When Co4STe3 (P4mm) is calculated with TPSS (remark: doubtful: it includes the strain energy of another functional's geometry), the enthalpy of formation is -0.10 eV atom⁻¹.
When BaS3Si (C2/m) (in the unit cell of BaSiSe3) is calculated with r²SCAN, the hole effective mass mh* harmonically averaged over directions is 1.781 m_0.
When Cs2K2PSb3Zn4 (Cm) (uniaxial [001] strain of +2.4%) is calculated with HSE, the unit-cell parameter a is 23.95 Å, the b-axis length is 4.433 Å, the c lattice constant is 7.917 Å, the density is 4.198 g/cc, the mean nearest-neighbour distance is 2.951 Å and the min. Cs–1NN distance is 3.861 Å.
We ran GGA-PBEsol on Al4Ca2O9Sr (R32) and found that its volume per atom is 10.6 A^3/atom.
When Ge4SeTe3 (Cm) (under biaxial strain of -1.2% in the (001) plane) is calculated with HSE12, the calculated energy band gap is 0.81 eV.
When YbBr2 (ytterbium(II) bromide) (P-3m1) is calculated with HSE06+D3, the volume per atom is 32.4 A^3/atom. Experimentally, YbBr2 (Pnnm) has a volume of 33.46 Å³/atom (diffraction).
When Hf2N5Ru3 (I4/mmm) (in the unit cell of Hf2Ti3N5) is calculated with r²SCAN, the mean nearest-neighbour distance is 2.134 Å and the avg. NN distance at the Ru site (6 neighbors) is 2.180 Å.
When Cl2HgO2Pb2 (C2/m) (under biaxial strain of +1.2% in the (010) plane) is calculated with DSH, the calculated smallest direct gap is 4.117 eV and the median optical excitation energy is 8.056 eV.
We ran r²SCAN on Co3GeNb3Si2 (P-6) and found that its magnetization M is 0.25 μB/atom.
We ran PET-OMAD-S (machine-learned potential) on Cu2Rh3 (R-3m) and found that its GH is 112.3 GPa, its Hill-averaged Young's modulus is 289.5 GPa, its c11 is 426.4 GPa, its c12 is 150.4 GPa, its c13 is 129.9 GPa and its c33 is 387.2 GPa.
When GaInSb2 (P4/mmm) is calculated with SCAN, the electronic DOS in a window of about ±0.2 eV centered on the Fermi energy is 0.548 states/eV per atom and the mean carrier speed at the Fermi energy is 9.317 10⁵ m/s.
When SeTe7Ti4 (P3m1) is calculated with DFT-LDA (remark: doubtful: it includes the strain energy of another functional's geometry), the enthalpy of formation is -0.63 eV atom⁻¹.
We ran DD-r2SCANH on rorisite (CaClF) and found that its calculated smallest direct gap is 9.265 eV.
We ran rVV10 on W2TiSe6 (P-6m2) (on the lattice of W2TiS6) and found that its electronic DOS in a window of about ±0.2 eV centered on the Fermi energy is 0.198 states/eV per atom.
We ran HSE on CuGe2Mn5 (Amm2) (-3% [010] uniaxial strain, lateral dimensions fixed) and found that its calculated energy band gap is 0.00 eV.
When NiPt7 (Fm-3m) (-3% [111] uniaxial strain, lateral dimensions fixed) is calculated with HSEsol, the electronic DOS in a window of about ±0.2 eV centered on the Fermi energy is 0.566 states/eV per atom, the spin polarization near EF is -2.48 % and the largest on-site spin moment is 1.467 μ_B.